First-principles data

DFT-r2SCAN run on Sr2RhZn (#38) finished: average DOS within approximately ±0.2 eV of the Fermi level = 0.475 states/eV per atom, mean magnitude of the group velocity on the Fermi surface = 4.496 10⁵ m/s, orientationally averaged unscreened plasma frequency = 3.470 eV, bulk resistivity × MFP, directional mean = 22.66 10⁻¹⁶ Ω m²
DFT-PBEsol run on In4GaAs4Sb (#160) finished: minimum optical phonon frequency ω_min at the Γ point (imaginary modes negative) = 29.72 cm^-1
DFT-r2SCAN run on ZrAuAl (#186) finished: atomic volume = 19 Å3/atom
CHGNet 0.3.0 (machine-learned potential) run on BaMnWO6 (#149), uniaxial strain ∥ [11-20]: +2% finished: minimum optical phonon frequency ω_min at the Γ point (imaginary modes negative) = 67.53 cm^-1
PET-OMAD-S (machine-learned potential) run on zinc-blende BP (F-43m), -2.4% uniaxial strain along [001] finished: atomic volume = 11 Å3/atom [expt.: unstrained BP (F-43m): volume = 11.68 Å³/atom (diffraction)]
DFT-PBEsol run on LuLi5F8 (#119) finished: minimum optical phonon frequency ω_min at the Γ point (imaginary modes negative) = 73.39 cm^-1, mean electronic dielectric constant ε∞ = 2.243, long-wavelength refractive index n∞ averaged over polarisation directions = 1.498, Δn (ne − no) = 0.002
r²SCAN+D3(BJ)-ATM run on Cd3ZnSeTe3 (#160), -0.75% (10-10) biaxial strain finished: strain-induced change in total energy = 0.800 meV per atom, mean biaxial stress (tension positive) = -0.544 GPa
SCAN run on GaAl2PAs2 (#119), uniaxial strain ∥ [001]: -2% finished: calculated minimum direct band gap = 1.649 eV
DFT-PBEsol run on ZrNbVW (#216) finished: minimum optical phonon frequency ω_min at the Γ point (imaginary modes negative) = 149.8 cm^-1, λ = 1.217, mean free path of electrons at 300 K = 1.939 nm
MACE-MPA-0 (machine-learned potential) run on Sc6CuAuIn4 (I4/mmm), +3% biaxial strain in the (001) plane (remark: without LO-TO splitting) finished: ω_max(Γ) = 192 cm^-1
BEEF-vdW run on TiNbGa2As2 (#99) finished: average DOS within approximately ±0.2 eV of the Fermi level = 0.527 states/eV per atom
MS2 run on Cd6Te3S2Se (#8) (remark: doubtful: it includes the strain energy of another functional's geometry) finished: alloy formation enthalpy from the P31m parent compounds Cd6S5Se and Cd6Te5Se = 15.65 meV per atom